DFT results

As measured, Au (Fm-3m) has a volume of 16.88 Å³/atom (293 K, diffraction). Within PBEsol+SOC, gold [Cmcm] is found to have a volume of 16.9 Å^3/atom. Within LDA, YGa3 [Pm-3m] is found to have a volume of 18.0 Å^3/atom. Within CHGNet 0.3.0 (machine-learned potential), Ni₂LaGe [Cmcm] (-1.6% biaxial strain in the (001) plane) is found to have a volume of 17.8 Å^3/atom. Within HSEsol+SOC, TlSe-type In₀.₅Ga₀.₅Se is found to have a volume of 24.8 Å^3/atom. Within HISS, ZnPd₃Lu₂Si₄ [P4̄m2] is found to have a volume of 16.5 Å^3/atom. Ge6Se5Te [C2/m] (at 2 GPa) was studied in SevenNet-0 (machine-learned potential), where its volume equals 23.5 Å^3/atom. Sc₂BaTe₄O₁₂ [P1̄] was studied in PET-OMat-S (machine-learned potential), where its volume equals 17.7 Å^3/atom. Within HSE06, CdNi₂Sc [Fm3̄m] is found to have a volume of 15.1 Å^3/atom. NiVSi [Pnma] (+2.4% uniaxial strain along [001]) was studied in PBEsol, where its volume equals 12.0 Å^3/atom. WY₆S₁₂ [R3̄] (-2.4% biaxial strain in the (0001) plane) was studied in r²SCAN, where its volume equals 22.8 Å^3/atom. ZnAuPtPd [I4/mmm] was studied in r2SCAN+SOC, where its volume equals 15.1 Å^3/atom. Within PET-OMat-S (machine-learned potential), Mo₃Zr [Fm3̄m] is found to have a volume of 16.9 Å^3/atom.